Simulation summary

According to BLYP, YSbS$_3$ in P2$_1$/m has a calculated band gap of 0.82 eV.

According to MVS, CuTaVO$_6$ (copper tantalum vanadium oxide) in P1 (remark: not the ground state; doubtful: the cells may differ in a second way, such as a distortion that only some of them made, so their differences needn't come from the stated change) has a calculated band gap of 0.88 eV.

According to HSE03, the AgBO$_2$(100) surface in C2/c (8.7 Å thick layer) has a calculated band gap of 2.42 eV.

According to B3PW91, CdPb$_2$O$_2$BrCl in P-1 has a calculated band gap of 3.61 eV.

At the HSE level, the intermetallic V$_5$Pd(100) surface in C2/m (13.3 Å thick layer) shows a calculated band gap of 0.00 eV.

According to HSE, the intermetallic ZrGa$_2$Al(100) surface in I-4m2 (3.9 Å thick layer) has a calculated band gap of 0.00 eV.

According to r²SCAN, a (001) slab of LiO (lithium oxide) in Pnma (12.3 Å thick layer) has a calculated band gap of 2.12 eV. Measurements on bulk LiO (P63/mmc) find an optical gap of 3.0 eV (powder, 295 K, UV/Vis diffuse reflectance).

According to mTASK, an ultrathin sheet of PdNb$_2$Te$_6$ (palladium niobium telluride) in C2/m (layer count 1) has a calculated band gap of 0.00 eV.

According to PBEsol+DMFT, SrFeN$_2$ (strontium iron nitride) in Cmce has a calculated band gap of 0.00 eV.

According to WC, a (001) slab of KHgSe (potassium mercury selenide) in C2/m (21.7 Å thick layer) has a calculated band gap of 0.77 eV.

At the HSE level, intermetallic Y$_3$NiIn$_3$Sn$_2$ in P-62m shows a calculated band gap of 0.00 eV.

According to HISS, half-Heusler LuPtSb in F-43m has a calculated band gap of 0.81 eV.

According to HISS, the La$_2$SrS$_2$F$_4$(100) surface in I4/mmm (4.0 Å thick layer) has a calculated band gap of 4.82 eV.

At the rVV10 level, a sheet of Ga2Se3 in C2/m (2 layers) shows a calculated band gap of 0.94 eV. Measurements on bulk Ga2Se3 (Cc) find a band gap of 2.28 eV (optical absorption edge).

At the HSE level, intermetallic Ba$_8$Mg in I4/mmm shows a calculated band gap of 0.00 eV.

At the HSE level, a (10-10) slab of SrSn$_2$Se$_3$ (strontium tin selenide) in P-3m1 (14.8 Å thick layer) shows a calculated band gap of 1.02 eV.